First-principles data

Task: estimate the DFT (PBEsol) result for GaAl2As2Sb [#119].
Answer: volume 24.9 Å³ per atom

Task: estimate the r2SCAN+rVV10 result for Zr6Ti4CuAg [I4/mmm].
Answer: volume 19.6 Å³ per atom

Q: What does PET-MAD-S 1.6+D3(BJ) (machine-learned potential) give for K2TaSCl5 [#107]?
A: The volume is 26.1 Å³ per atom.

Q: What does SCAN+rVV10 give for L12 Mn3Ge [Pm-3m] (+2.4% uniaxial strain along [001])?
A: The volume is 13.0 Å³ per atom.

Task: estimate the PET-OMat-S+D3(BJ) (machine-learned potential) result for MgBe7S5Se3 [#156].
Answer: volume 15.9 Å³ per atom

Q: What does r2SCAN+D3(BJ)-ATM give for Ba3Sc2Cu2O5S2 [#139] (-0.75% uniaxial strain parallel to [001])?
A: The volume is 16.4 Å³ per atom.

Task: estimate the HSE06 hybrid DFT result for HfAuCuZn [#216].
Answer: volume 16.3 Å³ per atom

Q: What does r2SCAN meta-GGA give for HfTiSi [#129]?
A: The volume is 17.1 Å³ per atom.

Task: estimate the optPBE-vdW result for B2 RhAl.
Answer: volume 13.6 Å³ per atom

Task: estimate the MACE-MPA-0 (machine-learned potential) result for Cu2CdSnSSe3 [#8].
Answer: volume 24.4 Å³ per atom

Task: estimate the vdW-DF3-opt1 result for V2S [#129].
Answer: volume 13.8 Å³ per atom

Task: estimate the MS-PBEl result for BaCaN4 [#5] (biaxial ε∥ = -1%, (001) plane).
Answer: volume 15.9 Å³ per atom

Task: estimate the rev-vdW-DF2 result for Mg6Bi2N [#225].
Answer: volume 20.6 Å³ per atom

Task: estimate the SCAN+rVV10 result for TlPS2TeSe [#1].
Answer: volume 28.3 Å³ per atom

Task: estimate the vdW-DF-C09 result for GeSe2 [#136].
Answer: volume 24.3 Å³ per atom

Q: What does WC give for Zr2N [#136]?
A: The volume is 15.9 Å³ per atom.

Q: What does DFT (PBEsol) give for La2IrPd [Amm2]?
A: The volume is 23.6 Å³ per atom.

Q: What does DFT (PBEsol) give for In4SbPBi2 [I-4] (+3% biaxial strain in the (001) plane)?
A: The volume is 34.3 Å³ per atom.

Q: What does DFT (PBEsol) give for In4SiGe3P4 [#8]?
A: The volume is 24.3 Å³ per atom.

Task: estimate the MACE-MPA-0+D3(BJ) (machine-learned potential) result for InGa3P3As [Amm2] (-0.5% uniaxial strain along [001]).
Answer: volume 22.2 Å³ per atom

Task: estimate the DFT (PBEsol) result for Y2ScInN4 [#99].
Answer: volume 13.2 Å³ per atom

Task: estimate the optB88-vdW result for Sr2Ge4Te5S [C2/m].
Answer: volume 30.2 Å³ per atom

Measurements on Pt2CdZn (P4/mmm) find a volume of 15.22 Å³/atom (diffraction).
Q: What does DFT-LDA give for Pt2CdZn [#47]?
A: The volume is 15.1 Å³ per atom.

Task: estimate the HSE06 hybrid DFT result for Sc3Zn2Ge [#164].
Answer: volume 18.6 Å³ per atom

Task: estimate the r2SCAN meta-GGA result for In2Ga2AsP3 [#6].
Answer: volume 23.5 Å³ per atom

Q: What does WC give for CsRbH2Br4 [I422]?
A: The volume is 32.4 Å³ per atom.

Task: estimate the DFT (PBEsol) result for HfTiMoZn [#99].
Answer: volume 16.5 Å³ per atom

Q: What does r2SCAN meta-GGA give for Sr2AlO3H [#107]?
A: The volume is 12.9 Å³ per atom.

Task: estimate the SevenNet-0 (machine-learned potential) result for Sr2AlTaO6 [#123].
Answer: volume 12.4 Å³ per atom

Task: estimate the r2SCAN meta-GGA result for InAl4As2Sb3 [#8] (-2% uniaxial strain parallel to [010]).
Answer: volume 27.3 Å³ per atom

Q: What does DFT (PBEsol) give for NbAgIn2 [P4/mmm]?
A: The volume is 18.9 Å³ per atom.

Q: What does rVV10 give for HfSn2Se6 [#164]?
A: The volume is 26.7 Å³ per atom.